First-principles data

1. CCl3F3Si (space group C2/m), P = 3 GPa: r²SCAN+rVV10 volume 17.1 Å³ per atom; vs experimental value: CCl3F3Si (C2/m) at ambient pressure: volume 21.24 Å³/atom (diffraction)
2. LaTlTe2 (space group R-3m): optB88-vdW bulk modulus 31 GPa
3. Ag2ZnSiS4 (space group I-4): SevenNet-l3i5 (machine-learned potential) volume 21.4 Å³ per atom
4. SrTa2O6 (space group C2/m), biaxially strained by +0.5% in the (100) plane: PBEsol electron effective mass 1.11 electron masses
5. Mg2YPO6 (space group R3): HSE06 formation energy -2.75 eV per atom
6. Ir4CoAl5 (space group P4/mmm): r2SCAN volume 13.0 Å³ per atom
7. V2MoSi2 (space group P4/mbm), constrained to the Ta2MoSi2 lattice: HSE06 theoretical band gap 0.00 eV
8. Cu2CdGeS3Te (space group Cm): evGW0@r²SCAN theoretical band gap 0.83 eV
9. ZrSnS2Se2 (space group P-3m1): PET-OMat-S+D3(BJ) (machine-learned potential) elastic constant C44 11.27 GPa, Poisson's ratio (Hill average) 0.251
10. Mn2Fe2Pd3 (space group Imm2): PBEsol (remark: doubtful) density of states within about 0.2 eV of the Fermi level 0.950 states/eV per atom, spin polarisation near the Fermi level 7.93 %, largest spin moment on one atom 2.516 μB
11. HfZrV4 (space group Cm): r2SCAN volume 16.4 Å³ per atom
12. TaV7 (space group I4/mmm), +1.5% shear deformation between [001] and [100]: r2SCAN density of states within about 0.2 eV of the Fermi level 1.680 states/eV per atom, energy relative to the unstrained cell 0.098 meV/atom, shear stress 0.188 GPa
13. L12 ZrIr3 (space group Pm-3m): r2SCAN volume 15.5 Å³ per atom; vs experimental value: volume 15.29 Å³/atom (diffraction)
14. HfNi2Si2 (space group I4/mmm), +1.5% uniaxial strain along [100], other dimensions held: HSE06 density of states within about 0.2 eV of the Fermi level 0.321 states/eV per atom
15. Zr8CoPd3 (space group P4/mmm), constrained to the Ti8CoPd3 lattice: v2-sregTM density of states within about 0.4 eV of the Fermi level 0.695 states/eV per atom
16. Cu7PtAu (space group Imm2), biaxially strained by +1.6% in the (100) plane: EAM (force field) energy relative to the unstrained cell 3.008 meV/atom, mean in-plane stress, positive in tension 2.368 GPa
17. Ti3Br2Cl4 (space group P3m1): r²SCAN+D3(BJ) formation energy -1.69 eV per atom
18. Ba2Cd4Si3GeO14 (space group Pm), constrained to the Ba2Zn4Si3GeO14 lattice: LDA theoretical band gap 2.14 eV
19. NbIr2 (space group P6/mmm): r2SCAN density of states within about 0.2 eV of the Fermi level 1.056 states/eV per atom, mean Fermi velocity 4.892 10⁵ m/s, shear modulus (Hill average) 70.67 GPa, Young's modulus (Hill average) 196.3 GPa, elastic constant C11 452.1 GPa, elastic constant C12 357.9 GPa
20. RbKHgTe (space group F-43m): HSE06 formation energy -0.83 eV per atom
21. Ir4NiCu (space group P3m1): PBEsol reflectance at 589 nm 68.15 %, refractive index at 589 nm 3.182, extinction coefficient at 589 nm 4.740, refractive index at 193 nm 1.114, extinction coefficient at 193 nm 1.836
22. TiIrRhGa (space group I-4m2): PET-MAD-S 1.6 (machine-learned potential) formation energy -0.92 eV per atom
23. Fe13Ni (space group Amm2): PBEsol (remark: doubtful) volume 10.0 Å³ per atom
24. CoCu4In (space group F-43m): r²SCAN+rVV10 (remark: doubtful: the average over energy may be far from the value at the Fermi level itself, and can even change the other way) density of states within about 0.2 eV of the Fermi level 0.984 states/eV per atom